First-principles data

compound	symmetry	system	experiment	theory	remark	result
LaYCu2O4	P2/m, no. 10	-	-	MACE-MPA-0 (machine-learned potential)	-	Voigt–Reuss–Hill shear modulus 35.58 GPa; Hill-averaged Young's modulus 96.32 GPa; maximum zone-centre vibrational frequency of the computational cell 626.9 1/cm; isotropic Poisson ratio (VRH) 0.353; longitudinal wave speed cL in a polycrystal 5.559 km/s; polycrystalline shear wave velocity 2.646 km/s
hcp Re	-	at 7.5 GPa	Re (P63/mmc) at ambient pressure: volume = 14.71 Å³/atom (diffraction)	rev-vdW-DF2	-	cell volume per atom 14.5 Å³/atom
GaBP2	P3m1, no. 156	+1.2% biaxial strain in the (0001) plane	-	PBEsol	-	CBM effective mass 0.32 m_0
Cs3Br2Cl	P-3m1, no. 164	-	-	PBEsol	-	static relative permittivity 8.6
cubic TiC	-	at 3 GPa	-	PET-OMAD-S (machine-learned potential)	without LO-TO splitting	highest Γ-point phonon frequency 525 1/cm
ZnO	F-43m, no. 216	+1.5% biaxial strain in the (001) plane, other dimensions held	-	SCAN	-	energy difference ΔE with respect to the unstrained lattice 5.352 meV/atom; average in-plane stress (tensile positive) 4.791 GPa
vacancy-ordered double perovskite Cs2SnCl6	Fm-3m, no. 225	+1% biaxial strain in the (001) plane	unstrained Cs2SnCl6 (Fm-3m): optical gap = 4.66 eV (diffuse reflectance)	AM05	-	theoretical direct gap Eg,dir 2.478 eV
LaIrSi3	I4mm, no. 107	-	-	PBEsol	-	electronic density of states near the Fermi level (within about 0.2 eV) 0.323 states/eV per atom; Voigt–Reuss–Hill shear modulus 71.35 GPa; Hill-averaged Young's modulus 181.9 GPa; elastic constant C11 228.7 GPa; elastic constant C12 73.96 GPa; elastic constant C13 92.77 GPa
HfTa2C3	I4/mmm, no. 139	-	-	LDA	-	electronic density of states near the Fermi level (within about 0.2 eV) 0.281 states/eV per atom
GeSiC2	R3m	+3% biaxial strain in the (0001) plane	-	PBEsol	doubtful	lattice thermal conductivity in the c direction at 300 K 90.19 W/(m·K)
SnSiO4	I41md	-	-	SCAN	-	mh* (harmonic average over directions) 1.403 m_0
HfNb2CN2	P-3m1	-	-	PW91	-	cell volume per atom 11.3 Å³/atom
ZnSe	F-43m	on the lattice of ZnS	unstrained ZnSe (phase not stated): electron mass = 0.16 m_e (4.2 K, photoluminescence)	PBEsol	-	CBM effective mass 0.12 m_0
rock-salt NbC	-	-	volume = 11.16 Å³/atom (diffraction)	PBEsol	-	cell volume per atom 11.0 Å³/atom
α-Sn	-	at 2 GPa	Sn (Fd-3m) at ambient pressure: volume = 34.19 Å³/atom (diffraction)	GFN1-xTB (tight binding)	-	cell volume per atom 33.3 Å³/atom
LiYTe2	R-3m	-	-	PBEsol	-	theoretical direct gap Eg,dir 1.955 eV
Os	P63/mmc	-	-	PBEsol	without LO-TO splitting	highest Γ-point phonon frequency 222 1/cm
2H-SnS2	P-3m1	-1% biaxial strain in the (0001) plane	-	PBE+D3(BJ)	-	cell volume per atom 22.2 Å³/atom
Nb6SnPb	Pm-3	-	-	PET-MAD-S 1.6 (machine-learned potential)	-	Voigt–Reuss–Hill shear modulus 57.82 GPa; Hill-averaged Young's modulus 152.3 GPa; maximum zone-centre vibrational frequency of the computational cell 196.4 1/cm; isotropic Poisson ratio (VRH) 0.318; longitudinal wave speed cL in a polycrystal 4.731 km/s; polycrystalline shear wave velocity 2.447 km/s
PtSnO2	R-3m, no. 166	-	-	PBEsol	-	resistivity–mean free path product in the basal plane 10.43 10⁻¹⁶ Ω m²; (ρλ)_c 46.11 10⁻¹⁶ Ω m²; isotropic Poisson ratio (VRH) 0.412; longitudinal wave speed cL in a polycrystal 4.021 km/s; polycrystalline shear wave velocity 1.552 km/s; θD from elastic constants 215.0 K
NaNCO	R3m	-	-	PBEsol	-	bulk modulus B0 27 GPa
rock-salt KCl	Fm-3m, no. 225	-	electron mass = 0.922 m_e (polaron mass, cyclotron resonance)	PBE+D3(BJ)	-	CBM effective mass 0.45 m_0
α-Ga2O3	R-3c, no. 167	-	smallest direct gap = 5.3 eV (α (corundum))	PBEsol	-	theoretical direct gap Eg,dir 2.926 eV
SrPd2Ge2	I4/mmm, no. 139	-	-	MACE-MPA-0 (machine-learned potential)	-	cell volume per atom 20.4 Å³/atom